{"formula": "Bi2Mn5O12", "sg": "R-3, No. 148", "xc": "r2SCAN", "atomic volume [A^3/atom]": 12.6}
{"formula": "RuAuCd2H2", "sg": "P4/mmm, No. 123", "xc": "r2SCAN", "bulk modulus [GPa]": 127}
{"formula": "KCuF4", "sg": "C2/m", "xc": "r2SCAN", "calculated band gap [eV]": 2.05}
{"formula": "V2O2(OH)3", "sg": "Cm, No. 8", "xc": "r²SCAN+rVV10", "maximum on-site magnetic moment [Bohr magnetons]": 1.18, "spontaneous magnetization [T]": 0.00, "min(E_non-FM) − EFM [meV per magnetic atom]": -7}
{"formula": "Na5NiO2S", "sg": "P4/mmm, No. 123", "xc": "r2SCAN", "density [g cm⁻³]": 2.39, "E_compound − E_competing phases [meV atom⁻¹]": 19, "crystal binding energy relative to isolated atoms [eV/atom]": 3.32}
{"formula": "LiTi2O4", "sg": "R-3m, No. 166", "xc": "r²SCAN+U", "density [g cm⁻³]": 3.69}
{"formula": "Sr2(BH4)3Cl", "sg": "Cmcm, No. 63", "xc": "r2SCAN", "total magnetic moment per atom [Bohr magnetons per atom]": 0.00}
{"formula": "YAsTe", "sg": "P4/nmm, No. 129", "xc": "r2SCAN", "atomic volume [A^3/atom]": 25.2}
{"formula": "LiScS2", "sg": "Pm, No. 6", "xc": "r2SCAN", "ΔHf [eV/atom]": -1.99}
{"formula": "Sc2TiFe2Si3", "sg": "Cmcm, No. 63", "xc": "PBE", "density [g cm⁻³]": 4.59, "E_compound − E_competing phases [meV atom⁻¹]": 49, "crystal binding energy relative to isolated atoms [eV/atom]": 5.34, "total density of states (TDOS) at EF [per eV per atom]": 0.68}
{"formula": "Cu2MgTiO4", "sg": "P2/m, No. 10", "case": "no spin", "xc": "r2SCAN", "atomic volume [A^3/atom]": 11.3}
{"formula": "Cs2CrSnCl6", "sg": "I4/mmm, No. 139", "xc": "r²SCAN+U", "maximum on-site magnetic moment [Bohr magnetons]": 3.48, "spontaneous magnetization [T]": 0.00, "min(E_non-FM) − EFM [meV per magnetic atom]": -1}
{"formula": "NaAg2RhF6", "sg": "Fm-3m, No. 225", "xc": "r2SCAN", "total magnetic moment per atom [Bohr magnetons per atom]": 0.00}
{"formula": "Rb2PtI6", "sg": "Fm-3m, No. 225", "xc": "HSEsol", "calculated band gap [eV]": 1.11, "experimental value": "band gap 1.33 eV (powder)"}
{"formula": "Rb2VOF4", "sg": "P4mm, No. 99", "xc": "HSE06", "calculated Eg^dir [eV]": 3.59}
{"formula": "SrCu2GeSe4", "sg": "Ama2, No. 40", "xc": "r2SCAN", "ΔHf [eV/atom]": -0.81}
{"formula": "NaCu2Sb2", "sg": "P4/nmm, No. 129", "xc": "r²SCAN+rVV10", "density [g cm⁻³]": 6.20, "E_compound − E_competing phases [meV atom⁻¹]": 62, "crystal binding energy relative to isolated atoms [eV/atom]": 3.11, "total density of states (TDOS) at EF [per eV per atom]": 0.41}
{"formula": "Na4Ni3TeO8", "sg": "R-3m, No. 166", "xc": "r2SCAN", "atomic volume [A^3/atom]": 10.7}
{"formula": "Tl2CdSnTe4", "sg": "I-42m", "xc": "PBEsol", "atomic volume [A^3/atom]": 31.3, "experimental value": "volume 32.02 Å³/atom (175 K, diffraction)"}
{"formula": "Fe2V2O5(PO4)2", "sg": "C2", "xc": "r²SCAN+U", "atomic volume [A^3/atom]": 20.8}
{"formula": "Rb3Au2Cl", "sg": "Cmcm, No. 63", "xc": "r²SCAN+rVV10", "density [g cm⁻³]": 5.53, "E_compound − E_competing phases [meV atom⁻¹]": 46, "crystal binding energy relative to isolated atoms [eV/atom]": 2.79}
{"formula": "RbCuAu2Te2", "sg": "Cmme", "xc": "r²SCAN+rVV10", "total magnetic moment per atom [Bohr magnetons per atom]": 0.00}
{"formula": "ordered Sr0.5Ca1.5N3", "sg": "C2/m, No. 12", "xc": "r2SCAN", "total magnetic moment per atom [Bohr magnetons per atom]": 0.00}
{"formula": "LaMn3Cr4O12", "sg": "C2/c, No. 15", "xc": "r²SCAN+U", "ΔHf [eV/atom]": -2.31}